Task: estimate the vdW-DF-cx result for RhTi$_3$ (Fm-3m) (remark: not the ground state).
Answer: net spin moment 0.1 μ_B/atom

Task: estimate the r2SCAN+rVV10 result for FeLuOY$_2$ (P4/mmm) (at 15 GPa).
Answer: net spin moment 0.4 μ_B/atom

Task: estimate the hybrid DFT (HSE06) result for CoMnSe$_4$Zn$_2$ (P-42m) (+0.75% uniaxial strain along [001]).
Answer: net spin moment 1.0 μ_B/atom

Task: estimate the SOGGA result for vanadium ditelluride (VTe$_2$) (P-6m2) (+2% biaxial strain in the (0001) plane).
Answer: net spin moment 0.3 μ_B/atom

Task: estimate the PBEsol+SOC result for Fe$_6$InSi (P4/mmm).
Answer: net spin moment 1.4 μ_B/atom

Task: estimate the HISS result for As$_2$BrO$_4$Sm (P4/mmm).
Answer: net spin moment 0.6 μ_B/atom

Q: What does LDA (VWN) give for FMnS (P3m1) (remark: not the ground state)?
A: The net spin moment is 1.3 μ_B/atom.

Q: What does hybrid DFT (HSE06) give for Fe$_4$HfPd (F-43m)?
A: The net spin moment is 1.7 μ_B/atom.

Task: estimate the DFT (r2SCAN) result for O$_6$RuSrTe (P312) (-0.8% uniaxial strain along [0001]).
Answer: net spin moment 0.2 μ_B/atom

Q: What does DFT (PBEsol) give for Fe$_5$Ni (P4/mmm) (remark: not the ground state)?
A: The net spin moment is 2.0 μ_B/atom.

Task: estimate the DFT-LDA result for Fe$_2$Mn$_2$N (P4/mmm).
Answer: net spin moment 1.8 μ_B/atom

Q: What does BLYP+SOC give for Fe$_2$PdPt (P4/mmm)?
A: The net spin moment is 1.6 μ_B/atom.

Q: What does HISS give for Fe$_2$NiPt$_5$ (I4/mmm) (-3.6% biaxial strain in the (001) plane, other dimensions held) (remark: doubtful: the run may have ended in a false, metastable or unconverged electronic or spin state)?
A: The net spin moment is 1.4 μ_B/atom.

Q: What does MS-PBEl give for YRhCoP2 (I-4m2) (on the lattice of CaRhCoP2)?
A: The net spin moment is 0.3 μ_B/atom.

Q: What does hybrid DFT (HSE06) give for MnPd2In (Fm-3m) (+0.75% biaxial strain in the (001) plane)?
A: The net spin moment is 1.2 μ_B/atom.

Task: estimate the DFT (r2SCAN) result for Co$_3$Mo (I4/mmm) (on the lattice of MoPt3) (remark: doubtful).
Answer: net spin moment 1.2 μ_B/atom

Experimentally, Co2NbSn (Fm-3m) has a saturation moment per atom of 0.13 μB (L2_1).
Task: estimate the MS2 result for L21 Co$_2$NbSn.
Answer: net spin moment 0.7 μ_B/atom

Task: estimate the hybrid DFT (HSE06) result for CoGe$_2$IrLa$_2$ (P-4m2).
Answer: net spin moment 0.2 μ_B/atom

Q: What does PBEsol+SOC give for CeCoGe$_2$Ir (I-4m2)?
A: The net spin moment is 0.1 μ_B/atom.

Task: estimate the optPBE-vdW result for CoMo$_6$Ru (Pm-3).
Answer: net spin moment 0.2 μ_B/atom

In experiments on unstrained CoPt (P4/mmm), the net moment is 1.2 μB/atom.
Q: What does LDA+SOC give for L10 CoPt (P4/mmm) (-1% uniaxial strain along [001])?
A: The net spin moment is 1.0 μ_B/atom.

Q: What does DFT (PBEsol) give for BiMn$_2$S (R-3m)?
A: The net spin moment is 1.7 μ_B/atom.

In experiments on unstrained LaFeO3 (orthorhombic perovskite, Pnma), the saturation moment per atom is 0.0088 μB (single crystal, in a saturating field, weak ferromagnetic moment of canted antiferromagnet).
Task: estimate the r2SCAN-L result for rhombohedral lanthanum orthoferrite (-3% uniaxial strain along [0001], other dimensions held).
Answer: net spin moment 0.8 μ_B/atom

Q: What does rVV10+SOC give for MnFeSe2 (P-4m2) (on the lattice of MnFeS2) (remark: doubtful)?
A: The net spin moment is 0.3 μ_B/atom.

Task: estimate the DFT (PBEsol) result for AgAuTi (I4mm) (on the lattice of TiPtAu).
Answer: net spin moment 0.1 μ_B/atom

Q: What does SOGGA give for MnCdCl2 (C2/m)?
A: The net spin moment is 0.0 μ_B/atom.

Task: estimate the TASK result for manganese metasilicate (MnSiO$_3$) (Pmma) (remark: not the ground state).
Answer: net spin moment 1.0 μ_B/atom

Task: estimate the rVV10 result for F$_6$NO$_2$Ru (Cmmm) (at 1.5 GPa) (remark: doubtful: it relaxed to a cell whose proportions differ from the given one's by over 8%).
Answer: net spin moment 0.3 μ_B/atom

Task: estimate the DFT (r2SCAN) result for CaPtMnSi2 (I-4m2).
Answer: net spin moment 0.7 μ_B/atom

Q: What does DFT (PBEsol) give for Mn5Ge (Cmmm) (remark: doubtful)?
A: The net spin moment is 0.5 μ_B/atom.

Q: What does DFT (r2SCAN) give for MnPd5 (P-62m) (+6.75% shear strain between [1-100] and [11-20]) (remark: not the ground state)?
A: The net spin moment is 0.9 μ_B/atom.

Task: estimate the optPBE-vdW result for Br$_6$TiV (P-31m).
Answer: net spin moment 0.0 μ_B/atom